Computed values

Crystal & Space group & Theory & Volume [Å³/atom] & lab value \\
\hline
triclinic Bi1 Mo1 O4 & P-1, triclinic & r2SCAN meta-GGA & 14.2 & - \\
CuHgTe2 & I-42d & r2SCAN meta-GGA & 29.5 & - \\
tetragonal Ag1 In1 Mg2 Te4 & I-42m, tetragonal & r2SCAN meta-GGA & 33.9 & - \\
tetragonal B1 C1 Ni1 Y1 & P4/nmm, tetragonal & DFT (PBEsol) & 11.8 & - \\
Ba2MnO4 & Pnma & r2SCAN meta-GGA & 16.6 & - \\
hexagonal Gd1 Sn1 Zn1 & P63/mmc, hexagonal & r2SCAN meta-GGA & 23.6 & - \\
MnSn4 & I4/mmm & r2SCAN+rVV10 & 25.1 & - \\
tetragonal C4 Ca1 Cr4 & I4/m, tetragonal & r2SCAN meta-GGA & 10.8 & - \\
beta-As4S4 & C2/c & HSE06+D3 & 23.3 & volume 25.21 Å³/atom (diffraction) \\
hexagonal Al2 Mn1 Si1 & P63/mmc, hexagonal & r2SCAN meta-GGA & 13.6 & - \\
tetragonal Cu2 Li1 P1 S4 & I-42m, tetragonal & r2SCAN meta-GGA & 17.8 & - \\
cubic Al3 C1 Nb3 & Fd-3m, cubic & r2SCAN meta-GGA & 14.7 & - \\